Computed values

* CaCd2As2 in P-3m1: r2SCAN+rVV10 volume 23.8 Å³ per atom [expt.: volume 23.99 Å³/atom (diffraction)]
* EuNbO2N in Pmc21: r2SCAN density 7.37 g/cm³, energy above competing phases -14 meV/atom, cohesive energy 6.38 eV/atom, states at Fermi level 0.29 per eV per atom
* Li2Cr3OsO8 in R-3m: r2SCAN largest atomic moment 2.35 μB, magnetisation 0.00 T, lead of parallel spins over the best other order -78 meV per magnetic atom
* NeCoF3 in I4/mcm: r2SCAN+U energy of formation -1.68 eV per atom
* Cu3Si2Te2O13 in P-1: r2SCAN+D4 energy of formation -1.44 eV per atom
* Cs4Ag3InTe4Cl2 in C222: r2SCAN energy of formation -1.09 eV per atom
* Ta4NiSe in P4/nmm: r2SCAN+rVV10 energy of formation -0.32 eV per atom
* Fe2TiS4 in I-42m: r2SCAN net moment 0.00 μB per atom
* Cu2CdSiS4 in I-42m: HSEsol computed band gap 2.34 eV [expt.: Cu2CdSiS4 (orthorhombic, Pmn21): band gap 2.45 eV]
* Na2MgAlF7 in Imma: r2SCAN net moment 0.00 μB per atom
* Li2CrVO4 in P2/m, start: r²SCAN: spin-polarised G0W0@r2SCAN margin from the conduction edge up to the lowest empty d level by G0W0 from r2SCAN 0.00 eV
* Cs2TiBr6 in Fm-3m: r2SCAN net moment 0.00 μB per atom
* K2ZnSiO4 in Pc: r2SCAN density 3.36 g/cm³, energy above competing phases 11 meV/atom, cohesive energy 4.73 eV/atom
* PbCuF7 in Imma: PBE energy of formation -1.60 eV per atom
* BaSr2Mn6N6 in R-3: r2SCAN+rVV10 largest atomic moment 3.42 μB, magnetisation 0.00 T, lead of parallel spins over the best other order -598 meV per magnetic atom
* LiVTe2 in P-3m1: PBE largest atomic moment 2.06 μB, magnetisation 0.25 T, size of the spin polarisation at Fermi level 98 %, lead of parallel spins over the best other order 20 meV per magnetic atom
* PdTeBr in P2_1/m: r2SCAN+rVV10 net moment 0.00 μB per atom
* Li4SbF7 in F-43m: r2SCAN volume 13.6 Å³ per atom
* MgP2O6 (magnesium metaphosphate) in C2/c: r2SCAN+rVV10 density 2.91 g/cm³, energy above competing phases 6 meV/atom, cohesive energy 5.52 eV/atom [expt.: MgP2O6 (amorphous): density 2.43 g/cm³ (melt-quenched glass)]
* Heusler MgPd2Sb: r2SCAN mismatch between the filled Pd d states and copper's 0.30 eV
* RbFeSi2O6 in P1: r2SCAN+U largest atomic moment 3.75 μB, magnetisation 0.00 T, lead of parallel spins over the best other order -107 meV per magnetic atom
* LiPN2 in I-42d: HSEsol computed least direct gap 5.95 eV, density 3.00 g/cm³
* La2Fe2I in P63/mmc: PBE density 6.57 g/cm³, energy above competing phases -39 meV/atom, cohesive energy 4.41 eV/atom, states at Fermi level 0.58 per eV per atom
* Sc2Hf2ZrPt5 in P4/mmm: r2SCAN density 13.82 g/cm³, cohesive energy 6.61 eV/atom, states at Fermi level 0.785 per eV per atom
* Pb2GaCl7 in Pmn2_1: r2SCAN with spin-orbit coupling spin splitting at the valence edge in r2SCAN 0.000 meV, Rashba coefficient of the valence edge in r2SCAN 0.01 eV Å, spin splitting at the conduction edge in r2SCAN 37 meV, valley splitting of the valence edge in r2SCAN 0.000 meV
* Co2ZnGe in Fm-3m: PBE density 8.96 g/cm³, energy above competing phases 12 meV/atom, cohesive energy 3.84 eV/atom, states at Fermi level 0.37 per eV per atom
* CoSbTe in Pmn2_1: r2SCAN net moment 0.00 μB per atom
* LiBO2 (lithium metaborate) in P3_121: r2SCAN volume 7.0 Å³ per atom [expt.: LiBO2 (P21/c): volume 9.26 Å³/atom (diffraction)]
* AcNbO4 in P2/c: HSE06 computed band gap 5.03 eV
* Cs2BaBr4 in I-42d: r2SCAN+rVV10 net moment 0.00 μB per atom
* CsMgP in P4/nmm: r2SCAN+rVV10 computed least direct gap 1.58 eV
* Bi4Se3S3 in P2_1/m, gap: HSE06, wavelength: 589, thickness: 500: r2SCAN+rVV10 with independent particles and HSE06's gap, where absorption reaches 1 per μm photon energy at which absorption reaches 1 per μm 1.85 eV